DFT results

ordered AlAs₀.₂₅P₀.₇₅ (space group #221) | GFN1-xTB (tight binding) | shear modulus (Hill average): 41.45 GPa | Young's modulus (Hill average): 107.8 GPa | highest zone-centre vibration of the computed cell: 293.7 cm⁻¹ | energy of mixing from AlAs and AlP in the Fm-3m structure: -31.75 meV/atom | Poisson's ratio (Hill average): 0.300 | longitudinal speed of sound in a polycrystal: 6.551 km/s
La4Zn4SiGe3 (space group C2) | PBEsol | density of states within about 0.4 eV of the Fermi level: 0.553 states/eV per atom | shear modulus (Hill average): 56.25 GPa | Young's modulus (Hill average): 136.4 GPa | highest zone-centre vibration of the computed cell: 338.6 cm⁻¹ | energy of mixing from LaZnSi and LaZnGe in the I-4m2 structure: 0.513 meV/atom | Poisson's ratio (Hill average): 0.212
strontium magnesium chromium nitride (SrMg₂CrN₄) (space group #31) | PBEsol | transverse speed of sound in a polycrystal: 3.325 km/s | elastic Debye temperature: 465.7 K
MgCe intermetallic (space group #221) | r2SCAN | density of states within about 0.4 eV of the Fermi level: 2.514 states/eV per atom | spin polarisation near the Fermi level: 60.69 % | largest spin moment on one atom: 0.901 μB [experiment: ordered moment 1.85 μB (CsCl type, for Ce, 4.2 K)]
scandium iridium cobalt boride (ScIrCoB₂) (space group #119), V_Ir⁰ center, 25-atom supercell, elemental reference states | r2SCAN | formation energy: 3.47 eV
SnTe (space group Pnma), sheet, 3 layers | LDA | ionization potential: 4.41 eV
KZn₂BO₃Br₂ (space group #155), Cd_Zn center, on 1 of 14 sublattice sites | r2SCAN+D3(BJ)-ATM | calculated widest gap near the Fermi level: 4.166 eV | calculated gap between filled and empty levels: 4.166 eV [experiment: undoped KZn2BO3Br2 (R32): optical gap 6.01 eV (UV absorption edge)]
strontium lanthanum aluminum oxide (SrLa₂AlO) (space group #123), V_La⁰ center, 30-atom supercell, elemental reference states | WC (remark: doubtful: it includes the strain energy of another functional's geometry) | formation energy: 1.61 eV